First-principles data

DFT (PBEsol) run on Cd3Hg2SSe4 (R3m) finished: volume = 28 Å³ per atom
DFT (PBEsol) run on CdCu3O4 (Pm-3n) finished: volume = 11 Å³ per atom
r2SCAN+D3(BJ) run on ordered GaTe0.5Se0.5 (P-3m1), at 8 GPa finished: volume = 23 Å³ per atom
DFT (PBEsol) run on Cu3Zr5 (P4/mmm) finished: volume = 18 Å³ per atom
PET-OMAD-S+D3(BJ) (machine-learned potential) run on Al5GaP4Sb2 (Cm) finished: volume = 22 Å³ per atom
PET-OMat-S (machine-learned potential) run on TiMo2SiN2 (P4mm) finished: volume = 12 Å³ per atom
hybrid DFT (HSE06) run on CeSn (Pm-3m) finished: volume = 30 Å³ per atom
SCAN+rVV10 run on AgAlY (C2/m) finished: volume = 21 Å³ per atom
MS-B86bl run on MgZrPdIn (F-43m) finished: volume = 19 Å³ per atom
DFT (r2SCAN) run on AsBr2Pb4Sb (I-4m2), +4.5% biaxial strain in the (001) plane finished: volume = 35 Å³ per atom
PET-OMat-S (machine-learned potential) run on Hf3Ir2Nb3 (Pmm2) finished: volume = 18 Å³ per atom
SevenNet-l3i5 (machine-learned potential) run on Ga5Ni2Pt2Ru (P4mm), at 2 GPa finished: volume = 14 Å³ per atom
DFT (PBEsol) run on Al6Ga2Mn (P-62m) finished: volume = 15 Å³ per atom
DFT (r2SCAN) run on N4Ti3V2 (C2/m), at 4 GPa finished: volume = 10 Å³ per atom
MACE-MPA-0+D3(BJ) (machine-learned potential) run on cubic Ag3O4P, +2.25% biaxial strain in the (001) plane finished: volume = 14 Å³ per atom; vs experiment: unstrained Ag3O4P (P-43n): volume = 13.68 Å³/atom (diffraction)
DFT (r2SCAN) run on BaMgNi5P2 (P4/mmm), -0.5% uniaxial strain along [110] finished: volume = 15 Å³ per atom
DFT (r2SCAN) run on GeLi2S4Sn (Cm) finished: volume = 22 Å³ per atom
AM05 run on AgAlS2 (P3m1), -1% uniaxial strain along [11-20] finished: volume = 18 Å³ per atom; vs experiment: unstrained AgAlS2 (P3m1): volume = 18.14 Å³/atom (diffraction)
optB86b-vdW run on FeIn3Rh2 (P4/mmm) (remark: not the ground state) finished: volume = 16 Å³ per atom
DFT (PBEsol) run on C5Si4Zr (R3m) finished: volume = 11 Å³ per atom
DFT (PBEsol) run on Al2SSe2 (I41md), -1.2% uniaxial strain along [110] finished: volume = 27 Å³ per atom
DFT (r2SCAN) run on Sn2MgO3 (Pmn21), +1% biaxial strain in the (001) plane finished: volume = 19 Å³ per atom
hybrid DFT (HSE06) run on B4C4LiNa3 (P-6m2) finished: volume = 9 Å³ per atom
hybrid DFT (HSE06) run on InNi2Ti (P4/mmm) finished: volume = 14 Å³ per atom